Formula	Space group	Case	Method	Remark	Highest zone-center phonon frequency [cm⁻¹]	measured
α-cristobalite SiO2	-	+2% [001] uniaxial strain, lateral dimensions fixed	DFT-PBEsol	without LO-TO splitting	1193	unstrained SiO2 (P41212): highest zone-centre phonon 1196 cm⁻¹ (powder, infrared spectroscopy)
InAg3Li4S4	P-43m	-	MACE-MPA-0 (machine-learned potential)	without LO-TO splitting	290	-
Ga2PBr	R3m	-	DFT (LDA)	without LO-TO splitting	397	-
wurtzite GaN	P6_3mc	biaxial ε∥ = +3%, (11-20) plane	PET-MAD-S 1.6 (machine-learned potential)	without LO-TO splitting	631	unstrained GaN (P63mc): highest zone-centre phonon 692 cm⁻¹ (300 K, inelastic x-ray scattering)
LaScB2O6	R-3	-	MACE-MPA-0 (machine-learned potential)	without LO-TO splitting	1180	-
RuNiSi2	P21	-	DFT-PBEsol	without LO-TO splitting	440	-
TaN	P6_3/mmc	-	MACE-MPA-0 (machine-learned potential)	without LO-TO splitting	622	-
wurtzite ZnS	P6_3mc	under biaxial strain of +2% in the (0001) plane, other dimensions fixed	Stillinger-Weber (force field)	without LO-TO splitting	457	unstrained ZnS (F-43m): highest zone-centre phonon 277 cm⁻¹ (Raman scattering at room temperature)